CaBe2Ge2-type BaPt₂As₂(110) / r²SCAN / γ_surf 0.66 J/m²
ZnTe, doped with 10^17 cm⁻³ Li, grown at 900 °C with anion share 1 / VASP (PBEsol with hybrid band edges) / log₁₀ of the free-hole density n_h in cm⁻³ 17.64 / log10 of the compensating charge density in e/cm³ 15.49 / log10 of the solubility limit in cm⁻³ 20.90 / μ − μ_sat -0.917 eV
solid solution of 1% CdTe in ZnTe, doped to 10^17.5 cm⁻³ with As and to 10^17.4 cm⁻³ with O (growth at 700 °C, anion share 0) / our DFT code (r2SCAN) (remark: in holes, at the solubility limit) / log10 of the maximum achievable doping in cm⁻³ 19.99
Th2N2Te in P-3m1 / r2SCAN+rVV10 / volume per atom 21.8 Å^3/atom; vs expt.: Th2N2Te (I4/mmm): volume 21.81 Å³/atom (diffraction)
Eu₂NiRhI in P6̄m2 / r2SCAN+rVV10 (remark: the magnetic order is undecided) / maximum local magnetic moment 6.80 μ_B / spontaneous magnetization 1.25 T / magnitude of the spin polarisation P at the Fermi energy 93 % / energy of the lowest non-ferromagnetic order relative to the ferromagnetic state 3 meV per magnetic atom
Ba2Pd2In in Fdd2, (111) surface / r²SCAN / γ_surf 0.59 J/m²
ZrRhAs in Pnma / r²SCAN / ΔH_f -1.17 eV/atom
LiTm2AsS2 in P63/mmc / HSE (remark: 4f levels left out) / calculated E_gap 0.95 eV
Ge center in GaN / VASP (PBE+U) / trap energy measured from the top of the valence band 1.640 eV / temperature of the DLTS peak maximum 1370 K / electron capture coefficient (radiative) 0.164 10⁻¹³ cm³/s
ordered In₀.₅Al₁.₅O₃ in Pna2₁ / HSE / calculated direct band gap 5.18 eV
ZrNi₄In in F4̄3m / r²SCAN / mass density 9.06 g/cm³ / energy relative to competing phases -13 meV per atom / E_coh per atom 4.83 eV/atom / Fermi-level density of states 0.79 per eV per atom
AuPb₂(100) in I4/mcm / GGA-PBE / work function 3.79 eV
AgGaTeS in Cc / r2SCAN+rVV10 / ΔH_f -0.43 eV/atom
Ba₂LaN₂ in R3̄m / rev-vdW-DF2 / ΔH_f -0.92 eV/atom
MgNb₂O₆ in P3̄1m / r²SCAN / volume per atom 11.6 Å^3/atom; vs expt.: MgNb2O6 (Pbcn): volume 11.31 Å³/atom (diffraction)
ThNi2Si2 in I4/mmm / r²SCAN / volume per atom 15.8 Å^3/atom; vs expt.: volume 15.87 Å³/atom (diffraction)
Sr₂AgO₂At in R3̄m / DD-r2SCANH with spin-orbit coupling / DD-r2SCANH minimum direct gap minus fundamental gap 0.02 eV
YbGaSiH in P3m1 / r²SCAN / magnetic moment per atom 0.00 μ_B/atom
Sc₂Ti₂O₇ in C2/m / r²SCAN / ΔH_f -3.56 eV/atom
TlAlSiS₄ in P2 / r²SCAN / mass density 3.67 g/cm³ / energy relative to competing phases 51 meV per atom / E_coh per atom 4.05 eV/atom
LaSn(001) in Cmcm / GGA-PBE / γ_surf 0.77 J/m²
Cs₂NaRhI₆ in Fm3̄m / r2SCAN+rVV10 / ΔH_f -1.11 eV/atom
LiBa2P in P63/mmc / r²SCAN / maximum local magnetic moment 0.03 μ_B / spontaneous magnetization 0.02 T / magnitude of the spin polarisation P at the Fermi energy 5 % / energy of the lowest non-ferromagnetic order relative to the ferromagnetic state 38 meV per magnetic atom
Li₃CuTe₂ in Ibam / r²SCAN / magnetic moment per atom 0.00 μ_B/atom